Simulation summary

Calculations on Ca₃AsCl₃ in Pm-3m, no. 221 with DFT-PBEsol yield a cell parameter a of 5.687 Å, a mass density of 2.723 g/cm^3 and a mean nearest-neighbour distance of 2.843 Å. As measured, it has a = 5.76 Å.

With DFT (LDA), we obtain for Mo in P6₃/mmc, no. 194 a mass density of 10.37 g/cm^3, a mean nearest-neighbour distance of 2.722 Å, a cell parameter a of 2.722 Å, a c lattice constant of 4.791 Å and a shortest distance between molybdenum and a neighbouring atom of 2.722 Å. Experimentally, Mo (bcc, Im-3m) has a density of 10.22 g/cm³ (293 K).

Calculations on VMn₂Hf in Fm-3m, no. 225 with MACE-MPA-0 (machine-learned potential) yield a lowest optical phonon frequency at Γ (imaginary shown as negative) of 208.7 cm-1.

Calculations on SrZrC₂I₂ in Cm, no. 8 ((001) plane strained biaxially by +2.4%) with DFT-PBEsol yield a near-Fermi-level density of states (DOS, window half-width ≈ 0.2 eV) of 0.331 states/eV per atom.

With DFT-PBE, we obtain for CsCl-type RuAl ((111) plane strained biaxially by +2%) a lowest optical phonon frequency at Γ (imaginary shown as negative) of 277.8 cm-1.

With GFN1-xTB (tight binding), we obtain for Ge3Si in P-4m2 (+4.5% shear strain between [100] and [001]) a lowest optical phonon frequency at Γ (imaginary shown as negative) of 69.99 cm-1.

With rev-vdW-DF2, we obtain for cubic SrSnO3 in Pm-3m (remark: without LO-TO splitting) a highest optical phonon frequency at Γ of 632 cm-1.

Calculations on BaSrTiSnO₆ in Pmmm, no. 47 with DFT-PBEsol yield a cell parameter a of 4.026 Å, a cell parameter along the b axis of 5.661 Å, a c lattice constant of 5.684 Å, a mass density of 6.250 g/cm^3 and a mean nearest-neighbour distance of 2.145 Å.

Calculations on Ta3VW2N6 in Pmm2 with DFT-PBEsol yield a calculated band gap of 0.0 eV.

With DFT-PBEsol, we obtain for AgInSe₂ in P4/nmm, no. 129 ((001) plane strained biaxially by +3%) a near-Fermi-level density of states (DOS, window half-width ≈ 0.2 eV) of 0.319 states/eV per atom and an average in-plane stress (σxx + σyy)/2 (tensile > 0) of 2.466 GPa.

Calculations on CdTe with DFT (LDA) yield an average volume per atom of 33 Å3/atom. When it is measured, the volume is 34.01 Å³/atom (diffraction).

With PET-OMat-S (machine-learned potential), we obtain for W₃Ta₃Co₇ in R3m, no. 160 a formation energy of -0.1 eV per atom.

Calculations on brookite (TiO₂) (-1.5% uniaxial strain parallel to [010]) with Buckingham (force field) yield an average volume per atom of 11 Å3/atom. In experiments on unstrained TiO2 (Pbca), the volume is 10.72 Å³/atom (diffraction).

Calculations on LiLaTa₂O₆ in P4/mmm, no. 123 with SevenNet-l3i5 (machine-learned potential) yield a lowest optical phonon frequency at Γ (imaginary shown as negative) of -190.8 cm-1.

With DFT (LDA), we obtain for K₅NaSe₃ in P-62m, no. 189 (remark: doubtful: it includes the strain energy of another functional's geometry) a formation energy of -0.9 eV per atom.

With r²SCAN+rVV10, we obtain for Bi₂Te₃ in R-3m, no. 166 ((0001) plane strained biaxially by +2%) an average volume per atom of 36 Å3/atom. In the lab, unstrained Bi2Te3 (R-3m) shows a volume of 33.95 Å³/atom (diffraction).